1. Co2PtNi3 in P3m1: EAM (force field) minimum optical phonon frequency ω_min at the Γ point (imaginary modes negative) 51.21 cm⁻¹
2. Ti3TaMg2C2 in P3m1: GGA-PBEsol minimum optical phonon frequency ω_min at the Γ point (imaginary modes negative) 47.13 cm⁻¹
3. matlockite-type BaFBr in P4/nmm: GGA-PBEsol minimum optical phonon frequency ω_min at the Γ point (imaginary modes negative) 73.53 cm⁻¹, average ε_∞ 3.377, n_∞ (orientational average) 1.837, birefringence (n_e − n_o) -0.024 [measured: refractive index = 1.738 (powder, at 589 nm, in the basal plane, grain immersion in white light)]
4. LuBiO2 in R-3m: SevenNet-l3i5 (machine-learned potential) minimum optical phonon frequency ω_min at the Γ point (imaginary modes negative) 42.03 cm⁻¹
5. Rh4Cu6NiRu in P-1: PET-OMat-S (machine-learned potential) minimum optical phonon frequency ω_min at the Γ point (imaginary modes negative) 94.08 cm⁻¹
6. Zr6CO2 in P-31m: PET-MAD-S 1.6 (machine-learned potential) minimum optical phonon frequency ω_min at the Γ point (imaginary modes negative) 113.2 cm⁻¹
7. Hf2ZrN in Cmmm: HSE12s minimum optical phonon frequency ω_min at the Γ point (imaginary modes negative) 117.2 cm⁻¹
8. Ta5W4Ru in P4/mmm: PET-OMat-S (machine-learned potential) minimum optical phonon frequency ω_min at the Γ point (imaginary modes negative) 43.51 cm⁻¹
9. Pb7SnS6Se2 in C2/m: PET-OMAD-S (machine-learned potential) minimum optical phonon frequency ω_min at the Γ point (imaginary modes negative) 27.18 cm⁻¹
10. Al5Sb3Te3 in Pmm2: PET-OMat-S+D3(BJ) (machine-learned potential) minimum optical phonon frequency ω_min at the Γ point (imaginary modes negative) 35.05 cm⁻¹
11. Ca4Ni4Al in C2/m: MACE-MPA-0 (machine-learned potential) minimum optical phonon frequency ω_min at the Γ point (imaginary modes negative) 93.32 cm⁻¹
12. Al4CN2Se in I-42m: GGA-PBEsol minimum optical phonon frequency ω_min at the Γ point (imaginary modes negative) 188.1 cm⁻¹
13. V8Re in I4/mmm: r²SCAN minimum optical phonon frequency ω_min at the Γ point (imaginary modes negative) 135.3 cm⁻¹
14. Sc2InS in R-3m: HSE minimum optical phonon frequency ω_min at the Γ point (imaginary modes negative) 104.5 cm⁻¹
15. Cu2Li2MoO4 in C2/m: GGA-PBEsol minimum optical phonon frequency ω_min at the Γ point (imaginary modes negative) 91.24 cm⁻¹